| crystal | symmetry | system | theory | result | lab value |
|---|---|---|---|---|---|
| BaF10Te2 | C2/c, #15 | - | HSE06 | theoretical band gap Eg 6.6 eV | - |
| Hg3La2O6 | R-3c, #167 | - | r2SCAN | average volume per atom 24 Å³/atom | - |
| HfSb | Cmcm, #63 | - | r2SCAN | γ (most stable face and termination) 0.86 J/m2 | - |
| α-MoO4Zn | - | aluminum atom occupying a zinc lattice site | the study of a defect in HSE06 (with r²SCAN's lattice and size correction) | EC − ED (HSE06) 0.89 eV; distance of the deepest charge transition level from the closer band edge, calculated with HSE06 0.89 eV | - |
| O3P4S6 | P2_1/m, #11 | - | an optimally tuned hybrid | theoretical band gap Eg 5.4 eV | - |
| Dy3Au3Sb4 | I-43d | - | r2SCAN | E_f -0.9 eV atom⁻¹ | - |
| Co3Pt4 | I4/mmm | - | r2SCAN | average volume per atom 14 Å³/atom | - |
| O7P2V | Fdd2, #43 | - | r²SCAN+U | average volume per atom 13 Å³/atom | O7P2V (P21): volume 12.38 Å³/atom (diffraction) |